DFT results

Within SOGGA11, CdSnGe₂O₇ (space group #74) is found to have a calculated maximum bandgap in the neighbourhood of the Fermi energy of 1.354 eV and a calculated energy gap between occupied and unoccupied states of 1.354 eV. Within HSE06, Y₃MnAlPS₆ (space group #1) (intermediate pair) (remark: not the ground state) is found to have a calculated maximum bandgap in the neighbourhood of the Fermi energy of 0.611 eV, a calculated energy gap between occupied and unoccupied states of 0.611 eV, a net μ_spin per cell of 8 μB, a largest on-site spin moment of 4.138 μB and an E(pair) − E(isolated defects) of 0.705 eV. An Ag-on-Au substitution (AgAu) in RbKAu₂S₂ (space group #38) (with 6.25% silver) was studied in HSE06, where its calculated maximum bandgap in the neighbourhood of the Fermi energy equals 2.954 eV and its calculated energy gap between occupied and unoccupied states equals 2.954 eV. Within PBEsol, a neutral Li-site vacancy (VLi) (site 2 of 2) in Li₂TlAlSe₄ (space group #82) (calculated in a cell of 32 atoms) is found to have a calculated maximum bandgap in the neighbourhood of the Fermi energy of 1.309 eV and a calculated energy gap between occupied and unoccupied states of 0.000 eV. Within PBEsol+D3(BJ), a P-on-N substitution (PN) (3-fold site) in KH₈N₃ (space group #20) (with 8.33% phosphorus) is found to have a calculated maximum bandgap in the neighbourhood of the Fermi energy of 2.123 eV and a calculated energy gap between occupied and unoccupied states of 2.123 eV. Within HSE06, ordered Mg₀.₇₅Cd₀.₂₅S (space group #215) is found to have a calculated maximum bandgap in the neighbourhood of the Fermi energy of 3.767 eV and a calculated energy gap between occupied and unoccupied states of 3.767 eV. Within B3PW91, a Rh-on-Si substitution (RhSi) in Si₂CN₄ (space group #41) (with 12.5% rhodium) (remark: doubtful) is found to have a calculated maximum bandgap in the neighbourhood of the Fermi energy of 1.685 eV. Cu₂Al₂SSe₃ (space group #5) was studied in r²SCAN, where its calculated maximum bandgap in the neighbourhood of the Fermi energy equals 1.674 eV and its calculated energy gap between occupied and unoccupied states equals 1.674 eV. A Sc-on-Y substitution (ScY) in beta-Y₂Si₂O₇ (substitution level 1/6) was studied in HSE06, where its calculated maximum bandgap in the neighbourhood of the Fermi energy equals 6.653 eV and its calculated energy gap between occupied and unoccupied states equals 6.653 eV. Within r²SCAN, BaIn₂O₄ (space group #227) is found to have a calculated maximum bandgap in the neighbourhood of the Fermi energy of 2.122 eV and a calculated energy gap between occupied and unoccupied states of 2.122 eV. As measured, BaIn2O4 (monoclinic, P21/c) has a band gap of 2.8 eV (powder, diffuse reflectance). A Ca-on-Mg substitution (CaMg) (4-fold site) in Mg₂SiO₄ (space group #36) (substitution level 1/12) was studied in HSE06, where its calculated maximum bandgap in the neighbourhood of the Fermi energy equals 6.524 eV and its calculated energy gap between occupied and unoccupied states equals 6.524 eV. Experimentally, undoped Mg2SiO4 (forsterite, olivine, Pnma) has a band gap of 8.8 eV (approximate). An Au-on-Nb substitution (AuNb) in layered LiNbO₂ (substitution level 1/8) was studied in HSE06 (remark: doubtful), where its calculated maximum bandgap in the neighbourhood of the Fermi energy equals 0.643 eV. As substituting for O (4-fold site) in Ca2SnO4 (space group Pbam) (1 in 16) was studied in r²SCAN (remark: doubtful), where its calculated maximum bandgap in the neighbourhood of the Fermi energy equals 1.038 eV. When undoped Ca2SnO4 (Pbam) is measured, the band gap is 5.05 eV. Within evGW0@r2SCAN, O substituting for S (site 2 of 2) in MgZnS2 (space group Pna21) (1 in 16) is found to have a calculated maximum bandgap in the neighbourhood of the Fermi energy of 4.327 eV and a calculated energy gap between occupied and unoccupied states of 4.327 eV. Within HSE06, a neutral K-site vacancy (VK) in K₂Ag₂ZrTe₄ (space group #5) (calculated in a cell of 36 atoms) is found to have a calculated maximum bandgap in the neighbourhood of the Fermi energy of 1.942 eV and a calculated energy gap between occupied and unoccupied states of 0.000 eV. Mg5Cd3S8 (space group P-4) was studied in PBE0, where its calculated maximum bandgap in the neighbourhood of the Fermi energy equals 4.164 eV and its calculated energy gap between occupied and unoccupied states equals 4.164 eV.